Cu$_{3}$AsTe$_{4}$ (Pmn2$_{1}$, orthorhombic) was studied in hybrid DFT (HSE06), where its calculated VBM–CBM gap equals 0.0 eV. C5H9NO3S (P1) (at 1.5 GPa) was studied in mBEEF, where its calculated VBM–CBM gap equals 4.5 eV. Within HSE12s, YPt$_{3}$Ge (P4mm, tetragonal) is found to have a calculated VBM–CBM gap of 0.0 eV. Within HSE06+D3, C$_{2}$H$_{6}$N$_{10}$O$_{2}$ (P-1, triclinic) is found to have a calculated VBM–CBM gap of 4.7 eV. Within HISS, Ni$_{2}$AgIn$_{4}$ (R-3m, rhombohedral) is found to have a calculated VBM–CBM gap of 0.0 eV. Ba2CdF6 (I4/mmm) was studied in DFT (PBEsol), where its calculated VBM–CBM gap equals 3.9 eV. Pb$_{3}$Zn$_{2}$Te$_{5}$ (R-3m, rhombohedral) (with the lattice vectors of Pb$_{3}$Cd$_{2}$Te$_{5}$) was studied in DFT (LDA), where its calculated VBM–CBM gap equals 0.0 eV. La$_{2}$Rh$_{4}$CuBi$_{3}$ (P-4m2, tetragonal) was studied in DFT (PBEsol), where its calculated VBM–CBM gap equals 0.0 eV. Within rev-vdW-DF2, SnTeS4 (P-1) (P-1 order with 50% unlike pairs) is found to have a calculated VBM–CBM gap of 0.8 eV. Se$_{3}$S$_{2}$ (Cc, monoclinic) was studied in vdW-DF-cx, where its calculated VBM–CBM gap equals 1.4 eV. TiV$_{2}$CrN$_{4}$ (Imma, orthorhombic) (Imma atomic arrangement with 46% mixed pairs) was studied in DFT (r2SCAN) (remark: doubtful), where its calculated VBM–CBM gap equals 0.0 eV. V$_{2}$TaGe$_{6}$ (C222, orthorhombic) was studied in DFT (r2SCAN), where its calculated VBM–CBM gap equals 0.0 eV. NbW2Pt2Al4 (C222) (at 4 GPa) was studied in HSE03, where its calculated VBM–CBM gap equals 0.0 eV. Within DFT (PBEsol), Pt$_{5}$SnSb (P4/mmm, tetragonal) (at a pressure of 6 GPa) is found to have a calculated VBM–CBM gap of 0.0 eV. C$_{13}$H$_{11}$Br$_{2}$N$_{2}$Sb (Cm, monoclinic) was studied in hybrid DFT (HSE06), where its calculated VBM–CBM gap equals 3.0 eV. When Au (Fm-3m) is measured, the band gap is 0 eV (a metal, no gap). Within r2SCAN+D3(BJ), fcc Au is found to have a calculated VBM–CBM gap of 0.0 eV.